Simulation summary

RbKO2 (C2/m), 2:2 superlattice
functional: r2SCAN meta-GGA
electron effective mass m*: 1.10 mₑ

NiAl2 (Fm-3m)
functional: EAM (force field)
C11: 122.0 GPa
C12: 81.51 GPa
C44: -4.33 GPa

Zn2CrWN4 (P3m1), 1 + 1 superlattice
functional: DFT (PBEsol)
D(E) averaged from about 0.4 eV below to about 0.4 eV above EF: 0.135 states/eV per atom

Ti4AlGaO2 (P-6m2), 1:1 superlattice
functional: SevenNet-0 (machine-learned potential)
B0: 136 GPa

AgAuIn4 (P4/mbm), 2:2 superlattice
functional: DFT (PBEsol)
remark: doubtful
D(E) averaged from about 0.4 eV below to about 0.4 eV above EF: 0.342 states/eV per atom

RhSnPb (Pba2), 2:2 superlattice
functional: r2SCAN meta-GGA
mass per unit volume: 10.84 g cm⁻³
mean nearest-neighbor separation: 2.784 Å
lattice constant a: 6.453 Å
b lattice parameter: 6.461 Å
unit-cell parameter c: 12.60 Å
mean bond length at the Sn site for 4-fold coordination: 2.783 Å

Pd2TeSeS2 (P21), 2 + 2 superlattice
functional: r2SCAN meta-GGA
calculated band gap: 0.88 eV

TiCo (Pm-3m)
functional: RPA@PBEsol
remark: doubtful: it includes the strain energy of another functional's geometry
heat of formation: -0.31 eV/atom
lab value: formation enthalpy -82.6 kJ/mol, or -0.428 eV/atom (298 K, direct synthesis calorimetry)

MgCdY6Al4 (P4/mmm), 1:1 superlattice
functional: HSE06 hybrid DFT
calculated band gap: 0.00 eV

Rh3Mg2In (P4/mmm)
functional: r2SCAN meta-GGA
cell volume per atom: 15.3 Å^3/atom

TiNbAl2 (P4/mmm), 3:3 superlattice
functional: DFT (PBEsol)
cell volume per atom: 16.1 Å^3/atom

W2B3 (Cmcm)
functional: PET-OMat-S (machine-learned potential)
heat of formation: -0.20 eV/atom

BaCaAg4Ge4 (P4/mmm), 1:1 superlattice
functional: PET-MAD-S 1.6 (machine-learned potential)
heat of formation: -0.33 eV/atom

GdErB3C2 (Amm2), 1:1 superlattice
functional: DFT (PBEsol)
mean bond length at the Er site for 10-fold coordination: 2.624 Å

TaMoN (P4/nmm)
functional: DFT (PBEsol)
D(E) averaged from about 0.4 eV below to about 0.4 eV above EF: 0.281 states/eV per atom

Cs2Pb2AsP (R3m), 2:2 superlattice
functional: TASK
electron effective mass m*: 0.31 mₑ

InGaAl2Sb2As2 (P222), 2 + 2 superlattice
functional: OFR2
remark: doubtful: it includes the strain energy of another functional's geometry
heat of formation: 0.01 eV/atom

Y2Si3Ge3 (C2/m), 2:2 superlattice
functional: r2SCAN meta-GGA
mass per unit volume: 5.020 g cm⁻³
mean nearest-neighbor separation: 2.536 Å
lattice constant a: 21.06 Å
b lattice parameter: 3.926 Å
unit-cell parameter c: 7.681 Å
β (conventional cell): 90.03 °

Hf2Zr2C (P4/mmm), 3:3 superlattice
functional: DFT (PBEsol)
D(E) averaged from about 0.4 eV below to about 0.4 eV above EF: 1.105 states/eV per atom

Ru3AsP (P-3m1), 2 + 2 superlattice
functional: PET-OMAD-S (machine-learned potential)
cell volume per atom: 14.2 Å^3/atom

Rh2PtAl4 (R-3m)
functional: DFT (PBEsol)
D(E) averaged from about 0.4 eV below to about 0.4 eV above EF: 0.280 states/eV per atom
isotropic shear modulus μ (Hill approximation): 86.13 GPa
Hill Young's modulus EH: 221.7 GPa
C11: 304.7 GPa
C12: 116.0 GPa
C13: 112.7 GPa

HgGeBiSb (P-4), 2:2 superlattice
functional: DFT (PBEsol)
heat of formation: 0.15 eV/atom

CaMg2Sb2 (I4/mmm)
functional: PET-OMat-S (machine-learned potential)
heat of formation: -0.53 eV/atom

LaTa2Sn2 (I4/mmm)
functional: DFT (PBEsol)
cell volume per atom: 23.3 Å^3/atom

Nb3Te (Pm-3n)
functional: AM05
D(E) averaged from about 0.4 eV below to about 0.4 eV above EF: 0.510 states/eV per atom

Nb2NiPt (P2/m), 4:4 superlattice
functional: DFT (PBEsol)
calculated band gap: 0.00 eV

FePtNi (P-6m2)
functional: v2-sregTM
D(E) averaged from about 0.4 eV below to about 0.4 eV above EF: 0.784 states/eV per atom
DOS spin polarization near EF: -52.05 %
max. atomic spin moment ms: 2.890 Bohr magnetons

BaSrO2 (P-6m2), 3:3 superlattice
functional: DFT (PBEsol)
cell volume per atom: 18.2 Å^3/atom

MnCoFe2Al8 (P4/mmm), 2:2 superlattice
functional: HSE06 hybrid DFT
remark: doubtful
heat of formation: -0.10 eV/atom

FeWP2 (P6_3/mmc)
functional: WC
remark: doubtful: it includes the strain energy of another functional's geometry
heat of formation: -0.52 eV/atom

CuInSeS (Pmm2), 1:1 superlattice
functional: PBEsol+D3(BJ)
heat of formation: -0.44 eV/atom

cesium germanium iodide (R3m)
functional: DFT (PBEsol)
remark: doubtful: the k-mesh, or the interpolation on it, may be too coarse
hole effective mass (harmonic mean over directions): 0.147 mₑ